Computed values

Task: estimate the r²SCAN-L result for VPt<sub>2</sub>S<sub>6</sub> (C2/m, no. 12).
Answer: magnetic moment 0.11 Bohr magnetons per atom

Q: What does PET-OMat-S (machine-learned potential) give for Fe<sub>2</sub>Cu<sub>2</sub>TeO<sub>6</sub> (C2/m, no. 12)?
A: The lowest optical phonon frequency at Γ (imaginary shown as negative) is 50.20 cm-1.

Q: What does vdW-DF give for IrTeBr (P3m1, no. 156)?
A: The theoretical smallest direct gap is 1.333 eV.

Q: What does LDA give for CuBS<sub>2</sub> (P2<sub>1</sub>, no. 4) (+1.5% uniaxial deformation along [001])?
A: The orientationally averaged effective hole mass (harmonic average) is 1.675 m0.

Q: What does evGW0@r²SCAN give for Nb<sub>3</sub>SbO<sub>8</sub>F<sub>4</sub> (Pmm2, no. 25)?
A: The theoretical smallest direct gap is 4.108 eV.

Q: What does GGA-PBEsol give for Fe<sub>6</sub>PtCo (P-6m2, no. 187) (remark: not the ground state)?
A: The electronic density of states near the Fermi level (within about 0.2 eV) is 1.280 states/eV per atom, the spin polarization ratio near the Fermi energy is -65.59 % and the maximum local spin moment is 2.644 μB.

Q: What does LDA give for TiRuRhAl (F-43m) (-2.4% biaxial strain in the (110) plane)?
A: The electronic density of states near the Fermi level (within about 0.2 eV) is 0.061 states/eV per atom, the strain energy E<sub>s</sub> is 23.78 meV/atom and the mean in-plane stress (negative in compression) is -12.32 GPa.

Q: What does LDA give for L12 Cu<sub>3</sub>Pt ((110)-plane biaxial strain: +2%) (remark: doubtful)?
A: The average electron speed at the Fermi level is 5.298 10⁵ m/s.

Task: estimate the SCAN+rVV10 result for CaSe<sub>2</sub> (Pnnm, no. 58).
Answer: atomic volume 28.7 A^3/atom

Task: estimate the GLLB-SC result for BiIrSe (P2<sub>1</sub>3, no. 198) (+1.6% strain along the [111] axis, no transverse cell relaxation).
Answer: orientationally averaged effective hole mass (harmonic average) 0.304 m0

Q: What does rev-vdW-DF2 give for CrMn<sub>2</sub>Te<sub>6</sub> (C2/m, no. 12)?
A: The unit-cell edge length a is 13.69 Å, the unit-cell parameter b is 3.826 Å, the lattice parameter c is 8.916 Å, the mass density is 6.771 g/cm3, the ⟨d<sub>NN</sub>⟩ is 2.674 Å and the angle between the a and c axes of the conventional cell is 103.0 deg.

Task: estimate the PET-MAD-S 1.6 (machine-learned potential) result for LaCu5 (F-43m).
Answer: polycrystalline shear modulus in the Voigt-Reuss-Hill approximation 26.90 GPa, VRH-averaged elastic modulus E 73.35 GPa, single-crystal elastic constant C11 122.9 GPa, single-crystal elastic constant C12 72.65 GPa, single-crystal elastic constant C44 28.17 GPa and isotropic Poisson ratio (VRH) 0.363

Task: estimate the PET-OMat-S (machine-learned potential) result for Au<sub>5</sub>Nb (Cmmm, no. 65) ((001)-plane biaxial strain: +2%).
Answer: atomic volume 18.2 A^3/atom

Q: What does MACE-MPA-0 (machine-learned potential) give for Ni<sub>4</sub>Co<sub>2</sub>FeMn (Pmm2, no. 25) (biaxially strained by -4.5% in the (001) plane, cell otherwise fixed)?
A: The strain energy E<sub>s</sub> is 67.11 meV/atom and the mean in-plane stress (negative in compression) is -24.08 GPa.

Task: estimate the GGA-PBEsol result for VPt (P4/mmm).
Answer: single-crystal elastic constant C13 166.6 GPa, single-crystal elastic constant C33 455.3 GPa, single-crystal elastic constant C44 180.0 GPa, isotropic Poisson ratio (VRH) 0.257, longitudinal acoustic velocity (polycrystalline average) 5.683 km s⁻¹ and transverse elastic wave velocity in the polycrystal 3.250 km s⁻¹

Task: estimate the GGA-PBEsol result for Ag<sub>6</sub>SrF<sub>8</sub> (R-3, no. 148) (remark: doubtful: it relaxed to a cell whose proportions differ from the given one's by over 8%).
Answer: orientationally averaged effective hole mass (harmonic average) 4.117 m0

Task: estimate the PBEsol+D3(BJ) result for CdAlInS2Te2 (C2) (remark: doubtful).
Answer: electron band mass 0.19 m0

Q: What does rVV10 give for RuI3 (P-31m)?
A: The bulk modulus K is 21 GPa.

Q: What does r²SCAN give for CoB (I41/amd) (-0.5% biaxial strain in the (001) plane)?
A: The atomic volume is 7.6 A^3/atom.
In the lab, unstrained CoB (Pnma) shows a volume of 7.86 Å³/atom (diffraction).

Q: What does HISS give for Co3Au3Sn2 (P-4m2)?
A: The electronic density of states near the Fermi level (within about 0.2 eV) is 0.247 states/eV per atom, the spin polarization ratio near the Fermi energy is -12.13 % and the maximum local spin moment is 1.951 μB.

Q: What does HSE06+D3(BJ) give for KrF<sub>2</sub> (P4<sub>2</sub>/mnm, no. 136) (at 4 GPa)?
A: The theoretical band gap E<sub>g</sub> is 4.93 eV.

Task: estimate the SevenNet-0 (machine-learned potential) result for PtNb<sub>3</sub>O<sub>8</sub> (Cm, no. 8) (remark: without LO-TO splitting).
Answer: ω<sub>max</sub>(Γ) 893 cm-1

Task: estimate the PET-OMat-S (machine-learned potential) result for NbTaO<sub>5</sub> (Pm, no. 6) ((001)-plane biaxial strain: +0.8%).
Answer: atomic volume 14.4 A^3/atom

Task: estimate the HSEsol result for Mg4AuCu2Ga (R-3m).
Answer: electronic density of states near the Fermi level (within about 0.2 eV) 0.238 states/eV per atom

Task: estimate the GGA-PBEsol result for HgIn4As4Se (R3m) (+0.75% shear strain between [0001] and [1-100]).
Answer: strain energy E<sub>s</sub> 0.102 meV/atom and shearing stress (τ) 0.154 GPa

Task: estimate the QSGW result for LaF<sub>3</sub> (P6<sub>3</sub>/mmc, no. 194) (+2% strain along the [0001] axis, no transverse cell relaxation).
Answer: theoretical band gap E<sub>g</sub> 12.76 eV
Experimentally, unstrained LaF3 (P-3c1) has a band gap of 9.7 eV.

Q: What does OFR2 give for Ir<sub>2</sub>PtCoSi<sub>5</sub> (P3m1, no. 156)?
A: The electronic density of states near the Fermi level (within about 0.2 eV) is 0.440 states/eV per atom.

Q: What does PET-OMat-S (machine-learned potential) give for CuSr<sub>2</sub>Sb (Fm-3m, no. 225) (remark: without LO-TO splitting)?
A: The ω<sub>max</sub>(Γ) is 112 cm-1.

Q: What does GAM give for LiInGeS4 (I-4) (remark: without LO-TO splitting)?
A: The ω<sub>max</sub>(Γ) is 379 cm-1.

Q: What does HSE give for Mo<sub>7</sub>Nb (P4/mmm, no. 123)?
A: The theoretical band gap E<sub>g</sub> is 0.00 eV.

Task: estimate the HSE06+BSE result for LiYO<sub>2</sub> (P6<sub>3</sub>/mmc, no. 194).
Answer: reflectance at 589 nm 10.28 % and optical constant n at 589 nm 1.944

Task: estimate the GGA-PBEsol result for CuCd (P4/mmm, no. 123).
Answer: mass density 9.463 g/cm3, ⟨d<sub>NN</sub>⟩ 2.718 Å, unit-cell edge length a 3.171 Å, lattice parameter c 3.071 Å and Cd-site bond length averaged over the 12 nearest neighbours 2.852 Å